Computed values

| compound | space group | system | functional | remark | result | experimental value |
|---|---|---|---|---|---|---|
| L10 NiFe | No. 123 | optimized from a Cmmm geometry | PET-OMat-S (machine-learned potential) | - | total energy with respect to the P4/mmm structure -0.10 meV per atom | - |
| NiCu | Pm-3m | - | SevenNet-l3i5 (machine-learned potential) | - | total energy with respect to the P-6m2 structure 38.27 meV per atom | - |
| B20 RuGe | - | under an applied pressure of 2 GPa | HSE06@PBE | doubtful: the step to a band edge, which was taken from another method's bands, may not hold here | calculated band gap 0.25 eV | RuGe (B20 cubic, P213) at ambient pressure: band gap = 0.15 eV (ceramic, electrical resistivity) |
| monoclinic RbFePBr | No. 9 | +3% uniaxial deformation along [001] | PBE | doubtful | electronic density of states near the Fermi level (within about 0.2 eV) 0.711 states/eV per atom; energy relative to the unstrained structure 5.357 meV per atom; uniaxial stress (+ tensile, − compressive) 1.932 GPa | - |
| WZ gallium monoarsenide | - | - | RPBE+D3 | - | lowest optical-branch frequency at the BZ center (negative for an imaginary mode) 52.75 cm⁻¹ | - |
| 1T-palladium ditelluride | - | - | PBEsol | - | lowest optical-branch frequency at the BZ center (negative for an imaginary mode) 75.94 cm⁻¹ | - |
| MoReS2Te2 | Pm | - | PET-MAD-S 1.6 (machine-learned potential) | doubtful: it includes the strain energy of another functional's geometry | formation energy -0.37 eV atom⁻¹ | - |
| rock-salt CsBr | Fm-3m | at 2 GPa | PBEsol | - | volume per atom 41.4 A^3/atom | - |
| AlB2-type hafnium diboride | - | - | PBEsol | - | electronic density of states near the Fermi level (within about 0.2 eV) 0.101 states/eV per atom; Drude ħω_p (rms average over x, y and z) 4.740 eV; Drude ħω_p (ab-plane component) 4.814 eV; bare c-axis plasma frequency ωp,c 4.590 eV; orientation-averaged ρλ product 21.58 10⁻¹⁶ Ω m²; resistivity–mean free path product in the basal plane 20.96 10⁻¹⁶ Ω m² | - |
| beta-quicksilver | - | - | r2SCAN | doubtful: it relaxed to a cell whose proportions differ from the given one's by over 8% | incompressibility 17 GPa | Hg (solid, R-3m): bulk modulus = 38.2 GPa (isothermal) |
| monoclinic Pb3Pt2S4Se | No. 8 | - | PBE | - | mass per unit volume 8.793 g/cc; mean nearest-neighbor separation 2.676 angstrom; lattice parameter a 6.394 angstrom; lattice parameter b 3.697 angstrom; unit-cell edge length c 19.61 angstrom; conventional-cell β 96.51 ° | - |
| trigonal Cu2SSe | No. 156 | - | PBE | - | electronic density of states near the Fermi level (within about 0.4 eV) 0.323 states/eV per atom | - |
| cubic In4SbP3 | No. 215 | - | SevenNet-l3i5 (machine-learned potential) | - | formation energy -0.18 eV atom⁻¹ | - |
| orthorhombic intermetallic Ni2GaBi | No. 31 | (001)-plane biaxial strain: -0.8% | revPBE | - | calculated band gap 0.00 eV | - |
| cubic cesium thallium fluoride CsTlF3 | No. 225 | (001)-plane biaxial strain: +2% | PET-MAD-S 1.6 (machine-learned potential) | - | volume per atom 22.6 A^3/atom | - |
| tetragonal potassium lanthanum ruthenium oxide KLaRuO4 | No. 107 | (001)-plane biaxial strain: +3% | revPBE | - | calculated band gap 0.00 eV | - |
| cubic barium zirconium oxide | No. 221 | P4mm starting geometry | optB86b-vdW | - | calculated Eg^dir 3.432 eV | smallest direct gap = 4.89 eV (cubic perovskite, UV-visible transmittance) |
| α-cristobalite silicon(IV) oxide | - | (100)-plane biaxial strain: +2% | PW91 | - | energy relative to the unstrained structure 1.955 meV per atom; average of the two in-plane principal stresses (tension taken as positive) 1.134 GPa | - |
| SrCa3Zn2N4 | Amm2 | +0.75% biaxial strain in the (001) plane | PBEsol | - | average electron effective mass 1.30 m_e | - |
| NaLiMn2S4 | Pmm2 | +1% biaxial strain in the (001) plane | PBE | not the ground state | electronic density of states near the Fermi level (within about 0.2 eV) 0.424 states/eV per atom; spin polarisation in the vicinity of the Fermi level 76.09 %; highest spin moment of any atom 3.762 μB; energy relative to the unstrained structure 0.575 meV per atom; average of the two in-plane principal stresses (tension taken as positive) 0.833 GPa | - |
| Ga5AlP6 | P3m1 | +0.5% uniaxial strain along [1-100] | GFN1-xTB (tight binding) | - | energy relative to the unstrained structure 0.179 meV per atom; uniaxial stress (+ tensile, − compressive) 0.516 GPa | - |
| HfSi3C3Sn | R3m | - | rev-vdW-DF2 | - | mass per unit volume 6.266 g/cc; mean nearest-neighbor separation 2.046 angstrom; lattice parameter a 3.122 angstrom; unit-cell edge length c 39.32 angstrom; mean distance between the Hf site and its first-shell neighbors 2.809 angstrom | - |
| α-nickel sulphide | - | (0001)-plane biaxial strain: +2.4%, cell clamped out of plane | LDA | without LO-TO splitting | ω_max(Γ) 286 cm⁻¹ | unstrained NiS (R3m): highest zone-centre phonon = 370 cm⁻¹ (Raman) |
| tetragonal RuO2 (ruthenium oxide) | No. 136 | - | LDA | - | electronic density of states near the Fermi level (within about 0.2 eV) 0.550 states/eV per atom | - |
| Nb2C | P-3m1 | +0.5% biaxial strain in the (0001) plane | PBEsol | without LO-TO splitting | ω_max(Γ) 625 cm⁻¹ | - |
| tetragonal LuOI (lutetium oxide iodide) | No. 129 | - | TASK | - | calculated band gap 4.95 eV | - |
| trigonal copper gold oxide CuAuO2 | No. 164 | - | PBEsol+D3 | - | electronic density of states near the Fermi level (within about 0.2 eV) 0.916 states/eV per atom; mean Fermi speed 2.186 10⁵ m/s | - |
| HfZr2Ti2N5 | R3m | +0.75% biaxial strain in the (0001) plane | MACE-MPA-0 (machine-learned potential) | - | energy relative to the unstrained structure 1.724 meV per atom; average of the two in-plane principal stresses (tension taken as positive) 3.301 GPa | - |
| HfVSe2Te2 | - | isolated sheet, uniaxially strained by -2% along a shortest lattice vector | PBEsol | - | net spin moment 0.23 μB per atom | - |
| GaVC2 | P3m1 | +1.5% uniaxial strain along [0001] | PBEsol | - | volume per atom 11.6 A^3/atom | - |
| cubic indium aluminum phosphide In3AlP4 | No. 215 | (001)-plane biaxial strain: -1.2% | r2SCAN | without LO-TO splitting | ω_max(Γ) 404 cm⁻¹ | - |
| HfZr2TiO8 | I-42m | +1.6% uniaxial strain along [001] | r2SCAN | doubtful | average electron effective mass 3.06 m_e | - |